DFT results

1. CdGa2P4H4 (I-4): HSE06 calculated minimum direct band gap 2.96 eV, crystallographic density D_x 3.21 g cm⁻³, energy above the convex hull of competing phases 10 meV atom⁻¹
2. Br24Li6Sn8Tl (20-1) surface (C2, No. 5): r²SCAN (remark: perhaps lowered by a distortion) γ_surf 0.09 J/m2
3. Al2SiSe (P-4m2), face: (0 0 1): r²SCAN+rVV10 weighted surface energy of the Wulff shape 0.93 J/m2, surface area fraction of the dominant form on the equilibrium crystal shape 58 %, equilibrium morphology flatness 1.12, elongation of the Wulff polyhedron 1, sphericity Ψ of the equilibrium particle shape 0.94, energy of formation for a particle 5 nanometres in size -0.169 eV/atom
4. MgPt3 (Pm-3m), neutral Mg vacancy, Mg-rich: r²SCAN defect formation energy 3.23 eV
5. Al3C3Sc (R3m, No. 160): r²SCAN volume per atom 11.7 Å^3/atom [observed: Al3C3Sc (P63/mmc): volume 11.68 Å³/atom (diffraction)]
6. Mg2ZnTe3O12 (P2/c): HSE06 net magnetization 0.00 μB/atom
7. ordered Ba0.75Sr2.25BiBr3 (C2, No. 5): HSE06 E_form -1.90 eV/atom
8. Sc2Se2Te (C2, No. 5): r²SCAN+rVV10 E_form -1.78 eV/atom
9. Hf2MnIr (Fm-3m), (331) surface, no spin: r²SCAN vacuum work function 3.96 eV
10. Ba5PtAuAl18 (Cm): r²SCAN B_0 60 GPa
11. BaFO4PZn (P21/c, No. 14): PBEsol shear modulus 27 GPa, modulus of elasticity 69 GPa
12. LiO23ScZr11 (P1, No. 1): r²SCAN net magnetization 0.00 μB/atom
13. Cd7Sb2Te4 (P42/nmc, No. 137): r²SCAN+rVV10 net magnetization 0.00 μB/atom
14. CsBaAu3 (Cmcm), (010) surface: PBEsol vacuum work function 1.23 eV
15. CdO4Sb2 (P42/mbc, No. 135), carriers: electrons: HSE06 HSE06 electron effective mass along the lightest direction 0.85 m₀, largest principal electron effective mass (HSE06) 0.87 m₀, assured electron density-of-states effective mass (HSE06) 0.81 m₀, N_v*K* (electrons, HSE06) 0.9, assured n-type complexity factor calculated with the HSE06 hybrid functional 0.9, smallest HSE06 direct gap between the first and second conduction bands near the band edge 0.27 eV
16. Sc5GaS4 (I4/m): r²SCAN volume per atom 18.4 Å^3/atom
17. K3O12W4 (Im-3m, No. 229): r²SCAN B_0 234 GPa
18. Cu2BeSnSe4 (I-4): r²SCAN+rVV10 calculated VBM–CBM gap 0.50 eV
19. O5Sn2Zn (Cmcm, No. 63): r²SCAN crystallographic density D_x 6.08 g cm⁻³, energy above the convex hull of competing phases 85 meV atom⁻¹, cohesive energy E_c 4.50 eV/atom
20. ZrIr (Pnma): PBEsol resistivity of a square wire of width 8 nm at room temperature 55.5 μΩ cm
21. ordered ZnTe0.2S0.8 (I-4, No. 82): HSE06 calculated VBM–CBM gap 2.96 eV
22. Cd4ZnO5 (Cmc21), F on O's site: a hydrogen-like model (on r²SCAN+rVV10's band mass) (remark: a hydrogen-like estimate) dopant donor ionization energy E_C − E_D 0.01 eV, distance of the deepest charge transition level from the closer band edge 0.01 eV
23. CsPd4SeTe (Amm2, No. 38): r²SCAN volume per atom 23.9 Å^3/atom
24. CaMg2N6Zr3 (P-3m1, No. 164): r²SCAN net magnetization 0.00 μB/atom
25. Ti7Ta2O7N2 (Amm2), (110) surface: r²SCAN vacuum work function 3.78 eV
26. CuF2 (010) surface (Cmc21, No. 36): HSE06, as a correction to r²SCAN+rVV10 IP (HSE06) 10.37 eV, EA (HSE06, most stable surface) 5.45 eV
27. InPdPtTl (Cmcm, No. 63): PBEsol crystallographic density D_x 13.75 g cm⁻³, energy above the convex hull of competing phases 83 meV atom⁻¹, density of states at the Fermi level 0.32 per eV per atom
28. Ba5CuO13P3 (P63/m, No. 176): the study of doping limits (r²SCAN, against HSE06's band edges) upper limit of the Fermi level under n-type doping, measured down from the CBM 3.25 eV
29. GaLiMgO5Zn2 (P21, No. 4): r²SCAN net magnetization 0.00 μB/atom
30. N4Re2Zn (Pnnm, No. 58): r²SCAN B_0 211 GPa
31. Hf9Si10V11 (Pmm2, No. 25): r²SCAN crystallographic density D_x 8.70 g cm⁻³, energy above the convex hull of competing phases 18 meV atom⁻¹, cohesive energy E_c 5.92 eV/atom, density of states at the Fermi level 0.45 per eV per atom
32. Cu2O6Sr3 (I4/mmm, No. 139), neutral oxygen-site vacancy, O-rich chemical potentials: r²SCAN defect formation energy 1.13 eV